Computed values

PET-OMAD-S (machine-learned potential) gives fluorite-type YH2 a mean atomic volume of 11 Å³/atom. In the lab, YH2 (Fm-3m) shows a volume of 12.02 Å³/atom (diffraction). PET-OMat-S (machine-learned potential) predicts that GeSn2N4 [P21/m] (-1.5% uniaxial strain along [001]) has a mean atomic volume of 16 Å³/atom. PBEsol gives SnMg14Sb [Amm2, No. 38] (-1.2% biaxial strain in the (001) plane) a mean atomic volume of 22 Å³/atom. LDA gives Cu2SeTe [P-6m2, No. 187] (+1.6% uniaxial strain along [0001]) a mean atomic volume of 18 Å³/atom. r²SCAN gives Co4GeSn [P-6m2, No. 187] (at 7.5 GPa) a mean atomic volume of 12 Å³/atom. MACE-MPA-0 (machine-learned potential) gives Al3GaN4 [Pm-3m] a mean atomic volume of 9 Å³/atom. PBEsol gives NiCoRuSi6 [I4mm, No. 107] a mean atomic volume of 13 Å³/atom. PBEsol predicts that W5GeSi2 [Ima2, No. 46] (+1.2% biaxial strain in the (100) plane) has a mean atomic volume of 15 Å³/atom. AM05+U gives GaCuSSe [Cc, No. 9] (-1.2% biaxial strain in the (100) plane) a mean atomic volume of 20 Å³/atom. PET-MAD-S 1.6 (machine-learned potential) gives ZrSrO3 [Pm-3m, No. 221] (at 5 GPa) a mean atomic volume of 14 Å³/atom. Measurements on ZrSrO3 (Pnma) at ambient pressure find a volume of 13.79 Å³/atom (diffraction). MACE-MPA-0 (machine-learned potential) gives ZnCd4O5 [I4/m, No. 87] a mean atomic volume of 13 Å³/atom. rigid-ion Morse (force field) predicts that MgZnO2 [R3m] has a mean atomic volume of 12 Å³/atom.